| formula | symmetry | system | theory | remark | result | lab value |
|---|---|---|---|---|---|---|
| Cs2PdPt2Se4 | Fmmm | (110) surface, 5.7 Å film | rev-vdW-DF2 | doubtful: the cells may differ in a second way, such as a distortion that only some of them made, so their differences needn't come from the stated change | computed band gap 0.28 eV | - |
| MoW2Te3SSe2 | - | two-dimensional (2D) nanosheet | HSE06@PBE | doubtful | ionization energy 4.89 eV | - |
| FeCo(1 1 0) | Pm-3m | 9.9 Å slab | DFT (PBEsol) | - | mean distance to the nearest neighbour 2.385 Å; distance between the film's outermost nuclei 7.977 Å; shortest distance between two atoms 2.327 Å | - |
| sodium tantalate(1 0 0) | Cmcm | 7.2 Å slab | DFT (PBE) | - | computed smallest direct gap 3.941 eV | bulk NaTaO3 (orthorhombic, Pnma): band gap 4.1 eV (direct) |
| KAlF4 | - | (100) film, about 7 Å thick (on the ordered crystal's own axes), with Cl for the outermost F | DFT (r2SCAN) | - | electron affinity 2.09 eV | - |
| SnPb4Se4Te | R3m | - | hybrid DFT (HSE06) | - | computed smallest direct gap 0.558 eV | SnPb4Se4Te (alloy, Fm-3m): band gap 0.14 eV (300 K, handbook value) |
| MgPd5P | P4/mmm | - | DFT (r2SCAN) | - | lattice constant a 3.910 Å; lattice constant c 6.913 Å | - |
| Al4ScYN6 | Cm | - | DFT (PBEsol) | - | computed widest gap near the Fermi level 2.529 eV; computed gap between filled and empty levels 2.529 eV | - |
| HgCdSTe | P3m1 | - | PW91 | - | computed band gap 0.00 eV | - |
| HgP4 | P21/c | (010) surface, 10.4 Å film | DFT (r2SCAN) | - | computed band gap 0.68 eV | - |
| CaHfO2Te | I4mm | (100) surface, 5.7 Å film | DFT (PBE) | - | work function 3.28 eV | - |
| ordered Si0.5Ge0.5C | P4/mmm | - | DFT (PBE) | doubtful | energy of mixing from GeC and SiC in the Fm-3m structure 77.33 meV/atom | - |
| Sn2Mg2As3 | R3m | - | PET-OMAD-S (machine-learned potential) | - | volume 22.9 Å³/atom | - |
| Si4C3Ge | Cm | (010) surface, 4.8 Å film | DFT (PBEsol) | - | density of states within about 0.2 eV of the Fermi level 0.313 states/eV per atom | - |
| Mo3NbTa | R3m | - | DFT (PBE) | - | volume 16.7 Å³/atom | - |
| nickel subsulfide(10-11) | R32 | 12.0 Å slab | MACE-MPA-0 (machine-learned potential) | - | surface energy 0.74 J/m2 | - |